Calculated properties

CdDyPd (P-62m, hexagonal) | PBE | density: 9.65 g/cm³ | energy above competing phases: -6 meV/atom | states at Fermi level: 0.76 per eV per atom
MoO8Re3 (P1, triclinic) | r2SCAN (remark: the magnetic order is undecided) | magnetic moment: 0.11 μB/atom
MnPdAl (P63/mmc) | r2SCAN | volume: 14.8 Å³/atom
FeO6Sn2Sr (P6_3/mcm, hexagonal) | r2SCAN+U | volume: 14.9 Å³/atom
Cu2SeS3 (P21/m) | r2SCAN+rVV10 | magnetic moment: 0.00 μB/atom
BeP2O6 (beryllium polyphosphate) (P4_32_12, tetragonal) | PBE0 | calculated least direct gap: 8.70 eV | density: 2.56 g/cm³ | energy above competing phases: 17 meV/atom
cubic boron monoarsenide | evGW0 from PBE | least direct gap by evGW0: 4.27 eV [measured: smallest direct gap 4.12 eV (zinc blende, 300 K, spectroscopic ellipsometry)]
Cs2H6LiMn (P-3m1, trigonal) | HSE06 | calculated least direct gap: 2.75 eV
AlB14Li (Imma, orthorhombic) | diffusion Monte Carlo on cohesion (with LDA's fixed nodes, against r2SCAN) | correction by diffusion Monte Carlo to the cohesive energy: -0.16 eV per atom
PdPtS2 (Pmmm, orthorhombic) | r2SCAN+rVV10 | volume: 18.5 Å³/atom
CoMnS2 (Pmc2_1, orthorhombic), element: Co | r2SCAN+U+V | mean U by linear response in r2SCAN: 5.79 eV | mean V to the ligands by linear response in r2SCAN: 0.34 eV
S8Sc3Tm3 (R-3m, rhombohedral) | PBE | density: 5.05 g/cm³ | energy above competing phases: 98 meV/atom | states at Fermi level: 0.23 per eV per atom